When rock-salt yttrium mononitride is calculated with DFT-HSE06, the calculated min. direct gap is 1.56 eV and the calculated band-gap energy (incl. SOC) is 1.07 eV. Experiment gives it a smallest direct gap of 1.45 eV (powder, optical absorption edge) and a band gap of 1.5 eV.

When FeTi5Sn2O16 (#12) is calculated with r2SCAN+U, the largest atomic magnetic moment is 3.38 Bohr magnetons and the energy change from FM to the most stable non-FM ordering is -4.3 meV per magnetic atom.

When NaAcN2H2 (#12) is calculated with an estimate of Ce³⁺'s light (PBEsol ΔSCF and a learned potential's force constants, scaled to measurement), the estimated Eem (Ce³⁺, 5d→4f) is 2.18 eV.

When the (110) surface of SrZnO2 (I-42d) is calculated with DFT-r2SCAN, the specific surface energy is 0.83 J/m2.

We ran DFT-HSE06 on Al3BO6 (#62) and found that its calculated min. direct gap is 7.79 eV.

We ran DFT-HSE06 on Ni2Cu2Zn3Sn (#122) and found that its calculated energy band gap is 0.00 eV.

We ran DFT-r2SCAN on KPd5 (#191) and found that its E_form is 0.05 eV per atom.

When Ac2Al9 (#139) is calculated with DFT-r2SCAN, the E_form is -0.30 eV per atom.

We ran DFT-r2SCAN on Zr5Pt2In4 (Pbam) and found that its cell volume per atom is 20.9 A^3/atom.

When LaMoB4 (#55) is calculated with DFT-r2SCAN, the E_form is -0.52 eV per atom.

We ran DFT-r2SCAN on TiAl12 (#87) and found that its incompressibility is 99 GPa.

We ran r2SCAN+rVV10 on Al2AsP (#33) and found that its net magnetization is 0.00 Bohr magnetons per atom.

We ran HSE06+D3 on NaAgF4 (Cmc21) and found that its net magnetization is 0.00 Bohr magnetons per atom.

We ran DFT-r2SCAN on CaLaAgHgO4 (P2/c) and found that its calculated energy band gap is 2.75 eV.

When Zn5OS4 (P1) is calculated with DFT-r2SCAN, the cell volume per atom is 18.2 A^3/atom.

When the (110) surface of MnGe (P213) is calculated with DFT-r2SCAN, the work function Φ is 4.68 eV.